Computed values

Task: estimate the HSE03 result for a (10-10) slab of PdPtGe (P63mc) (thickness t = 14.2 Å) (remark: doubtful: it includes the strain energy of another functional's geometry).
Answer: surface energy γ 1.72 J m-2

Q: What does PBEsol+SOC give for a (10-10) slab of Ba2RhNi2 (R-3m) (thickness t = 3.7 Å) (remark: doubtful: a label or description may not fit the structure that was computed)?
A: The surface energy γ is 0.72 J m-2.

Task: estimate the DFT-HSE06 result for ordered Sr0.5Ca0.5PbTe2 (P2/m).
Answer: a-axis length 8.007 Å, unit cell dimension b 4.621 Å and unit-cell parameter c 8.039 Å

Q: What does DFT-PBEsol give for ordered YTa0.5Nb0.5O4 (P2)?
A: The static dielectric constant is 16.7.

Measurements on bulk SrS (Fm-3m) find a band gap of 4.1 eV (298 K).
Task: estimate the HISS result for the (110) surface of rock-salt SrS (Fm-3m) (10.6 Å film).
Answer: theoretical energy gap 3.24 eV

In experiments on CoBr2 (P-3m1), the band gap is 3.0 eV (film, 1 layer, scanning tunnelling spectroscopy).
Task: estimate the vdW-DF-cx+U+SOC result for a sheet of CoBr2 (P-3m1) (1 layer).
Answer: theoretical energy gap 2.07 eV

Q: What does DFT-PBEsol give for Pb substituting for Mo in Mo2Cr3Fe (R-3m) (1 in 8)?
A: The substitution energy E_sub is 1.57 eV.

Task: estimate the DFT-PBEsol result for a (100) thin film of Sr2IrO3 (~7 Å thick, indexed on the ordered crystal's axes, outermost Ir replaced by Co) (remark: doubtful).
Answer: magnetization M 0.14 μB per atom

Task: estimate the HISS+SOC result for a (10-10) slab of Y3PtAl3Ge2 (P-62m) (thickness t = 6.0 Å).
Answer: theoretical energy gap 0.00 eV

Task: estimate the DFT-HSE06 result for LaYRu2Zn (Imm2).
Answer: N(E) within ~0.4 eV of E_F 0.464 states/eV per atom

Task: estimate the optB88-vdW result for an indium dopant on a silicon site in ordered LaNiGe0.5Si0.5 (P4mm) (substituted fraction x = 1/4) (remark: doubtful: it includes the strain energy of another functional's geometry).
Answer: substitution energy E_sub 0.72 eV

Task: estimate the DFT-PBEsol result for a (001) thin film of Pd6NiAl2 (~12 Å thick ({110} of the parent tetragonal lattice), outermost Al replaced by Mg).
Answer: N(E) within ~0.2 eV of E_F 0.855 states/eV per atom, spin polarization near E_F -31.51 % and maximum local spin moment 0.408 μ_B

Experiment gives undoped LaVO4 (monoclinic monazite, P21/c) a band gap of 3.5 eV (powder).
Q: What does DFT-r2SCAN give for a tantalum dopant on a lanthanum site in tetragonal LaVO4 (I41/amd) (substituted fraction x = 1/6)?
A: The theoretical widest band gap in the vicinity of the Fermi level is 2.514 eV and the theoretical energy of the lowest unoccupied state relative to the highest occupied state is 0.497 eV.

Q: What does DFT-r2SCAN give for a (110) slab of Ta5WRu4 (P4/mmm) (thickness t = 6.8 Å)?
A: The electron work function is 4.67 eV.

Task: estimate the DFT-PBEsol result for a (010) slab of ordered GaP0.6As0.4 (Cm) (thickness t = 3.9 Å).
Answer: surface energy γ 0.64 J m-2

Q: What does PET-OMAD-S (machine-learned potential) give for an indium dopant on a germanium site in Cu9Al2Ge (P4/mmm) (substituted fraction x = 1/4)?
A: The substitution energy E_sub is 0.26 eV.

Task: estimate the DFT-PBEsol result for ordered Mg0.5Hg0.5S (Cm).
Answer: a-axis length 7.097 Å, unit cell dimension b 3.776 Å, unit-cell parameter c 7.041 Å, crystallographic density D_x 5.547 g cm⁻³, mean NN distance 2.415 Å and angle β between the conventional lattice vectors a and c 113.5 °

Task: estimate the DFT-r2SCAN result for SrCl4 (P-1).
Answer: E_form -1.68 eV atom⁻¹

Q: What does r2SCAN+SOC give for a (100) slab of RhCu2In (I-4m2) (thickness t = 3.9 Å)?
A: The theoretical energy gap is 0.00 eV.

Q: What does DFT-r2SCAN give for Ti5MoCu2 (I4/mmm)?
A: The volume per atom is 15.3 Å³/atom.

Q: What does WC give for Fe11Si5 (Pm-3m)?
A: The N(E) within ~0.4 eV of E_F is 0.779 states/eV per atom, the spin polarization near E_F is 40.76 % and the maximum local spin moment is 2.479 μ_B.

Q: What does MACE-MPA-0 (machine-learned potential) give for PdCu4Zn5 (P4/mmm)?
A: The bulk modulus B is 114 GPa.

Q: What does DFT-r2SCAN give for a neutral native lanthanum interstitial in La3Pd (Cmcm) (24-atom cell, Pd-rich growth conditions)?
A: The defect formation energy is 1.92 eV.

Q: What does r2SCAN+SOC give for the (100) surface of Au2Ag2SnBi (I4mm) (8.3 Å film)?
A: The electron work function is 4.28 eV.

Q: What does DFT-r2SCAN give for a (110) thin film of Co4Cu (≈12-Å-thick layer, film plane {210} in the underlying cubic frame)?
A: The electron work function is 4.37 eV.

Task: estimate the HSEsol result for TaNiSi (R-3m).
Answer: theoretical energy gap 0.00 eV

Task: estimate the DFT-r2SCAN result for a (100) slab of CaMg2Zn9 (C2/m) (thickness t = 4.2 Å).
Answer: electron work function 4.04 eV

Q: What does DFT-PBEsol give for a (11-20) slab of SrHSBr (P63mc) (thickness t = 9.3 Å)?
A: The theoretical direct gap E_g,dir is 3.602 eV.

Experimentally, undoped K2ZnTe2 (Ibam) has a band gap of 3.0 eV (powder, optical).
Task: estimate the DFT-HSE06 result for a neutral native potassium interstitial in K2ZnTe2 (C2/c) (calculated in a cell of 30 atoms).
Answer: theoretical widest band gap in the vicinity of the Fermi level 2.644 eV and theoretical energy of the lowest unoccupied state relative to the highest occupied state 0.000 eV

Q: What does DFT-r2SCAN give for a niobium dopant on a titanium site (site 2 of 2) in Ti4GaC2As (P-6m2) (substituted fraction x = 1/16)?
A: The N(E) within ~0.4 eV of E_F is 0.455 states/eV per atom.

Q: What does DFT-r2SCAN give for a (010) thin film of ScZrZn2 (~14 Å thick ({110} of the parent cubic lattice), outermost Sc replaced by Lu)?
A: The electron work function is 3.83 eV.

Task: estimate the DFT-r2SCAN result for a neutral missing lithium atom in Rb2LiLuCl6 (Fm-3m) (40 atoms per supercell, pure elements as reference) (remark: doubtful: it includes the strain energy of another functional's geometry).
Answer: defect formation energy 5.24 eV